| Compound | Symmetry | measured | Method | Remark | ΔH$_{f}$ [eV atom⁻¹] |
|---|---|---|---|---|---|
| CuAl$_{3}$As$_{2}$Se$_{2}$ | P$\bar{4}$m2 | - | MS2 | doubtful: it includes the strain energy of another functional's geometry | -0.61 |
| ordered Mg$_{0.6}$Zn$_{0.4}$Se$_{0.2}$Te$_{0.8}$ | R3m | - | PET-OMAD-S (machine-learned potential) | - | -0.67 |
| BaSrAu4 | P6/mmm | - | rMS-RPBEl | doubtful: it includes the strain energy of another functional's geometry | -0.73 |
| Y2ScCu3O6 | C2/m | - | PBEsol | doubtful: it relaxed to a cell whose proportions differ from the given one's by over 8% | -2.40 |
| LiZrNO | P$\bar{6}$m2 | - | rMS-RPBEl | - | -1.96 |
| ordered Ge$_{0.25}$Sn$_{0.75}$S$_{1.75}$Se$_{0.25}$ | P3m1 | - | LDA | doubtful: it includes the strain energy of another functional's geometry | -0.43 |
| La$_{2}$Pd$_{2}$GeAs | P$\bar{6}$m2 | - | r²SCAN+D3(BJ)-ATM+SOC | - | -1.21 |
| Hg$_{7}$S$_{2}$Se$_{2}$Te$_{3}$ | R3m | - | PET-OMat-S (machine-learned potential) | - | -0.13 |
| ordered In$_{0.2}$Al$_{0.4}$Ga$_{0.4}$P$_{0.2}$As$_{0.8}$ | Cm | - | PET-OMAD-S (machine-learned potential) | - | -0.34 |
| SnSi$_{2}$ | C2/m | - | LDA | doubtful: it includes the strain energy of another functional's geometry | 0.09 |
| BaCdBO$_{3}$F | P$\bar{6}$ | - | SevenNet-l3i5 (machine-learned potential) | - | -2.46 |
| Y$_{2}$GaGe | Amm2 | - | HSE06 | doubtful: it includes the strain energy of another functional's geometry | -0.93 |
| In$_{2}$Al$_{5}$As$_{6}$Sb | R3m | - | PBEsol | - | -0.29 |
| Sc3RhNi2 | P4/mmm | - | vdW-DF2 | - | -0.76 |
| PtCuGa$_{4}$ | P4/mmm | - | rev-vdW-DF2 | doubtful: it includes the strain energy of another functional's geometry | -0.30 |
| Sr$_{2}$CdO$_{3}$ | I4/mmm | - | SevenNet-l3i5+D3(BJ) (machine-learned potential) | - | -2.26 |
| CaCuTeF | P4/nmm | - | PET-MAD-S 1.6 (machine-learned potential) | - | -2.06 |
| KInS$_{2}$ | I$\bar{4}$m2 | - | PET-OMAD-S (machine-learned potential) | - | -0.93 |
| HgTl$_{2}$PbCl$_{4}$ | C2/m | - | HSE06 | - | -0.99 |
| KRh$_{2}$P$_{2}$ | I4/mmm | - | r²SCAN | - | -0.85 |
| KHI$_{2}$ | R$\bar{3}$m | - | r²SCAN | - | -0.94 |
| ordered Sn$_{0.4375}$Ge$_{0.375}$Si$_{0.1875}$ | Pm | - | LDA | - | 0.09 |
| Sc$_{3}$SeTe$_{2}$ | Immm | - | rMS-RPBEl | - | -1.26 |
| MgSc$_{2}$HfN$_{4}$ | P2/m | - | SCAN | doubtful: it includes the strain energy of another functional's geometry | -1.96 |
| ordered MgTe$_{0.2}$Se$_{0.8}$ | Immm | - | WC | doubtful: it includes the strain energy of another functional's geometry | -1.18 |
| Nb4C3 | R3m | - | HSE06 | doubtful: it includes the strain energy of another functional's geometry | -0.67 |
| NiB | Cmcm | formation enthalpy = -46 kJ/mol (quoted from thermochemical reference data) | PBEsol | - | -0.30 |
| LaCl2Br | R-3m | - | PET-MAD-S 1.6+D3(BJ) (machine-learned potential) | - | -2.58 |
| Sr$_{3}$CaS$_{3}$O | Amm2 | - | AM05 | - | -2.35 |
| GaB$_{4}$N$_{3}$P$_{2}$ | Cm | - | HSE06 | - | -0.38 |
| ordered Mg$_{0.4}$Zn$_{0.6}$S$_{0.2}$Te$_{0.8}$ | R3m | - | LDA | - | -0.50 |
| ordered Ru$_{2}$CS$_{0.5}$Se$_{0.5}$ | P$\bar{6}$m2 | - | PBEsol | - | 0.29 |